PET-OMat-S (machine-learned potential) gives hexagonal TaNbN$_2$ [P-6m2] ((1+1) SL) a V/N of 11.0 Å³ per atom.
DFT-r2SCAN predicts that tetragonal HfZr$_2$C$_3$ [I4/mmm] has a V/N of 12.9 Å³ per atom.
DFT-PBEsol gives CuAu-ordered InGaP$_2$ [P-4m2] a V/N of 22.6 Å³ per atom.
PET-OMat-S (machine-learned potential) gives Cu2O [Pn-3m] (+1.5% biaxial strain in the (001) plane) a V/N of 13.1 Å³ per atom. As measured, unstrained Cu2O (Pn-3m) has a volume of 12.97 Å³/atom (diffraction).
DFT-PBEsol predicts that fluorite-type strontium fluoride ((001)-plane biaxial strain: -3.6%) has a V/N of 15.3 Å³ per atom. Measurements on unstrained SrF2 (Fm-3m) find a volume of 16.26 Å³/atom (diffraction).
SCAN gives NiBe [Pm-3m] a V/N of 8.5 Å³ per atom.
DFT-PBEsol gives orthorhombic scandium monogermanide (ScGe) [Cmcm] a V/N of 18.6 Å³ per atom.
PET-OMAD-S (machine-learned potential) predicts that A15 V$_3$Sb [Pm-3n] has a V/N of 14.4 Å³ per atom. As measured, V3Sb (Pm-3n) has a volume of 15.07 Å³/atom (diffraction).
PET-MAD-S 1.6 (machine-learned potential) predicts that famatinite Cu3SbS4 [I-42m] has a V/N of 19.4 Å³ per atom. Experiment gives it a volume of 19.49 Å³/atom (diffraction).
MACE-MPA-0 (machine-learned potential) predicts that cristobalite-type boron arsenate [I-4] ((001)-plane biaxial strain: +1.5%) has a V/N of 12.6 Å³ per atom. Experiment gives unstrained BAsO4 (I-4) a volume of 11.26 Å³/atom (diffraction).
GFN1-xTB (tight binding) gives zinc-blende BP [F-43m] (+2% uniaxial strain along [111]) a V/N of 12.1 Å³ per atom. Experimentally, unstrained BP (F-43m) has a volume of 11.77 Å³/atom (diffraction).
DFT-PBEsol gives trigonal Cu$_2$ZnO$_3$ [P-3m1] a V/N of 9.4 Å³ per atom.
DFT-PBEsol predicts that hexagonal WMo$_3$N$_4$ [P-6m2] has a V/N of 9.9 Å³ per atom.
DFT-PBEsol gives antifluorite beryllium carbide (under uniaxial strain of +0.8% in the [111] direction) a V/N of 6.7 Å³ per atom. As measured, unstrained Be2C (Fm-3m) has a volume of 6.77 Å³/atom (diffraction).
DFT-PBEsol predicts that cubic sodium hexafluoroantimonate(V) (NaSbF$_6$) [Fm-3m] (under uniaxial strain of -1.5% in the [111] direction) has a V/N of 18.3 Å³ per atom. Measurements on unstrained NaSbF6 (Fm-3m) find a volume of 17.13 Å³/atom (diffraction).
MACE-MPA-0 (machine-learned potential) gives orthorhombic InGaNAs [Pmm2] (remark: doubtful: it relaxed to a cell whose proportions differ from the given one's by over 8%) a V/N of 19.0 Å³ per atom.